Computed values

Within PBEsol+SOC, intermetallic Ca4Co3Ir3Pb2 (#166) (+3% (0001) biaxial strain) is found to have a total magnetic moment per atom of 0.32 μB/atom.
Within HSE06, SrCrO2 (strontium chromium oxide) (#123) (+1% (100) biaxial strain) is found to have a total magnetic moment per atom of 0.00 μB/atom.
MoTlF6 (molybdenum thallium fluoride) (#225) was studied in WC, where its total magnetic moment per atom equals 0.12 μB/atom.
Within LDA+SOC, intermetallic VFe (#129) is found to have a total magnetic moment per atom of 0.71 μB/atom. Measurements on VFe (Pm-3m) find a net moment of 0.41 μB/atom (roughly).